DFT results

Ba$_{2}$HgS$_{5}$ in Pnma by optB86b-vdW => V/N 27.2 Å³ per atom; vs experimental value: volume 27.67 Å³/atom (293 K, diffraction)